Compound; Symmetry; System; Method; Remark; Result; observed
In2CTe; R-3m, no. 166; under 1.5 GPa pressure; PBEsol; -; "electronic density of states near the Fermi level (within about 0.2 eV) 0.339 states/eV per atom; ⟨vF⟩ 8.026 10⁵ m/s"; -
Hf4CN2; Cmme, no. 67; -; r2SCAN; -; distance from Hf to its farthest first-shell neighbor 2.286 angstrom; -
Nb2O5 (niobia); Pmmn, no. 59; -; LDA; doubtful: it includes the strain energy of another functional's geometry; ΔEf -3.04 eV atom⁻¹; Nb2O5 (phase not stated): formation enthalpy -1939 kJ/mol (298 K)
NdNiPdAl3; P63/mmc, no. 194; -1.5% biaxial (0001) strain at constant perpendicular cell length; SevenNet-0 (machine-learned potential); -; "strain energy per atom 6.224 meV atom⁻¹; mean in-plane normal stress in the tension-positive convention -3.951 GPa"; -
PdNi; P-6m2, no. 187; +2.25% biaxial (10-10) strain at constant perpendicular cell length; MEAM (force field); -; "strain energy per atom 15.87 meV atom⁻¹; mean in-plane normal stress in the tension-positive convention 8.004 GPa"; -
Cu4In3GaO8; P2/m, no. 10; under uniaxial strain of +1% in the [100] direction; LDA; doubtful: the gap is so narrow that the bands may be inverted; CBM effective mass 0.46 m_e; -
monoclinic aluminium niobate; -; under uniaxial strain of +1% in the [001] direction; HSE06@PBE; -; calculated bandgap 5.54 eV; -
Ag3TaSe2Te2; Cmm2; -; PET-OMat-S (machine-learned potential); without LO-TO splitting; maximum zone-center phonon frequency (no LO-TO splitting) 242 1/cm; -
GdRh3B; Pm-3m; -3.6% uniaxial strain along [001], other dimensions held; PBEsol; -; "mean NN distance 2.213 angstrom; distance from rhodium to the closest atom in its first coordination shell 2.007 angstrom; distance from Rh to its farthest first-shell neighbor 2.081 angstrom"; -
KMgSb; P4/nmm, no. 129; -; GW (G₀W₀@PBE); -; calculated bandgap 1.96 eV; -
K10N3I; P-6m2; -; PBEsol; -; "mass density 1.832 g/cc; mean NN distance 2.887 angstrom; unit-cell parameter a 10.37 angstrom; c-axis lattice parameter 5.446 angstrom; ⟨d⟩ from the I site to its 6 NNs 3.973 angstrom"; -
ZrS3 (zirconium trisulphide); P21/m, no. 11; (001)-plane biaxial strain: -2%; MACE-MPA-0+D3(BJ) (machine-learned potential); -; "strain energy per atom 7.114 meV atom⁻¹; mean in-plane normal stress in the tension-positive convention -2.799 GPa"; -
MgMnO2; C2/m, no. 12; -; BLYP; -; largest local magnetic moment (spin contribution) 4.464 μ_B; -
V2MoRu; Fm-3m; at 6 GPa; r2SCAN; -; electronic density of states near the Fermi level (within about 0.2 eV) 0.423 states/eV per atom; -
GeBi2Sb2Se7; P3m1; +1% biaxial strain in the (0001) plane; rVV10; doubtful: the gap is so narrow that the bands may be crossed or inverted; calculated minimum direct band gap 0.065 eV; -
NbWO4; Pmn21, no. 31; (001)-plane biaxial strain: +2.4%; PBE; -; "unit-cell parameter a 2.867 angstrom; cell length b 10.24 angstrom; c-axis lattice parameter 4.847 angstrom; mass density 7.952 g/cc; mean NN distance 2.010 angstrom; distance from oxygen to the closest atom in its first coordination shell 1.985 angstrom"; -
C16 Zr2Rh; -; -2.25% biaxial (001) strain at constant perpendicular cell length; LAK; -; calculated bandgap 0.00 eV; unstrained Zr2Rh (I4/mcm): band gap 0 eV (a metal, no gap)
Hf2ZrTiO8; P-42m, no. 111; (001)-plane biaxial strain: +0.75%; HSE06; -; calculated minimum direct band gap 5.192 eV; -
TiNbN2; C2/m, no. 12; (001)-plane biaxial strain: -1%; PBE; -; electronic density of states near the Fermi level (within about 0.4 eV) 0.422 states/eV per atom; -
HfTiO2S2; Cmmm, no. 65; -; PBE; -; volume per atom 15.6 A^3/atom; -
rock-salt zinc(II) oxide; Fm-3m, no. 225; -; SCAN; without LO-TO splitting; maximum zone-center phonon frequency (no LO-TO splitting) 237 1/cm; ZnO (P63mc): highest zone-centre phonon 552 cm⁻¹ (the silent B1 mode, at 10 K, by inelastic neutron scattering, on a single crystal)
PbO (lead monoxide); -; sheet, uniaxial strain of +1.5% in the sheet plane, transverse to the shortest primitive vector; HSE06; -; calculated minimum direct band gap 3.369 eV; -
Pb2SnTiO6; P4/mmm, no. 123; -; r²SCAN+rVV10; -; volume per atom 12.7 A^3/atom; -
alpha-BFO; -; under uniaxial strain of +3% in the [0001] direction; LDA; not the ground state; "electronic density of states near the Fermi level (within about 0.2 eV) 0.744 states/eV per atom; spin polarization near the Fermi level -50.61 %; largest local magnetic moment (spin contribution) 3.500 μ_B"; unstrained BiFeO3 (R3c): ordered moment 3.8 μB (for Fe, approximate)